First-principles data

compound & symmetry & system & method & remark & result & experiment \\
\hline
monoclinic ordered Hf$_{0.25}$Ti$_{0.75}$N & C2/m & biaxially strained by -1% in the (100) plane & DFT (r2SCAN) & - & lattice parameter along the a axis 10.16 Å; b 3.026 Å; c 5.257 Å; density 7.879 g/cc; ⟨d$_{NN}$⟩ 2.111 Å; d$_{min}$(N–first shell) 2.082 Å & - \\
cubic CoRu & Pm$\bar{3}$m & - & DFT (PBEsol) & - & N(E) within ~0.2 eV of E$_{F}$ 1.703 states/eV per atom; avg. Fermi velocity v$_{F}$ 3.143 10⁵ m/s; spin polarization near the Fermi level -52.90 %; largest local spin magnetic moment μ$_{spin}$ 1.287 Bohr magnetons; energy relative to the P3m1 phase 225.3 meV atom⁻¹ & - \\
orthorhombic Ta$_{2}$NbSi$_{6}$ & C222 & - & DFT (LDA) & - & N(E) within ~0.2 eV of E$_{F}$ 0.376 states/eV per atom & - \\
tetragonal RuHfSr$_{3}$O$_{7}$ & I4mm & - & DFT (PBE) & - & formation energy from the elements -2.62 eV atom⁻¹ & - \\
Li2Cd2NAs & R3m & at 15 GPa & SCAN & - & calculated band gap E$_{g}$ 0.00 eV & - \\
beta-Li3PO4 & Pmn21 & - & DFT (r2SCAN) & - & lowest Γ-point phonon frequency excluding acoustic modes (imaginary reported as negative) 163.6 cm^-1; relative permittivity ε$_{r}$ (electronic contribution, averaged over directions) 2.443; static refractive index n(0) averaged over directions 1.563 & refractive index 1.567 (at 589 nm, greatest principal value, optical mineralogy) \\
Ru3IrO8 & C2/m & +1.5% biaxial strain in the (001) plane, other dimensions held & DFT (r2SCAN) & - & ⟨d$_{NN}$⟩ 1.962 Å; d$_{min}$(Ru–first shell) 1.956 Å; maximum first-shell bond length around ruthenium 2.017 Å & - \\
cubic strontium disilicide & - & - & DFT (PBEsol) & - & V/N 22.9 Å3/atom & volume 23.26 Å³/atom (diffraction) \\
rhombohedral MoTiCSi & R3m & [11$\bar{2}$0]–[1$\bar{1}$00] shear strain: +3.6% & DFT (r2SCAN) & - & N(E) within ~0.2 eV of E$_{F}$ 0.724 states/eV per atom; avg. Fermi velocity v$_{F}$ 3.518 10⁵ m/s; E$_{strained}$ − E$_{unstrained}$ 3.325 meV atom⁻¹; τ$_{shear}$ 2.338 GPa & - \\
4H-germanium & - & biaxially strained by -2% in the (0001) plane & PW91 & without LO-TO splitting & highest-frequency Γ mode without LO–TO splitting 287 cm^-1 & unstrained Ge (Fd-3m): highest zone-centre phonon 301 cm⁻¹ (Raman spectroscopy) \\
monoclinic magnesium metasilicate & C2/m & biaxially strained by +4.5% in the (001) plane & PET-MAD-S 1.6 (machine-learned potential) & - & V/N 10.7 Å3/atom & unstrained MgSiO3 (Pbca): volume 10.40 Å³/atom (diffraction) \\
NiAs-type iron(II) selenide & - & - & DFT (PBE) & - & lattice parameter along the a axis 3.835 Å; c 5.025 Å; density 6.996 g/cc; ⟨d$_{NN}$⟩ 2.529 Å; minimum distance from Fe to any other atom 2.512 Å & a = 3.61, c = 5.87 Å (NiAs type), density 6.7 g/cm³ (hexagonal, 298 K) \\